DFT results

| compound | symmetry | case | lab value | method | result |
|---|---|---|---|---|---|
| Zr2CS MAX phase | - | (10-10) facet | - | DFT-r2SCAN | work function 3.37 eV |
| Li7NbO6 | R3 | - | - | DFT-r2SCAN | density 3.08 g/cm³; energy above competing phases 39 meV/atom; cohesive energy 4.79 eV/atom |
| Al2SiO5 | I4_1/amd | - | Al2SiO5 (Pnma): band gap 9.1 eV (single crystal, XPS valence edge plus core-level electron energy loss onset) | DFT-HSE06 | computed band gap 7.52 eV |
| Si12BC11 | P3m1 | - | - | DFT-r2SCAN | formation energy -0.20 eV/atom |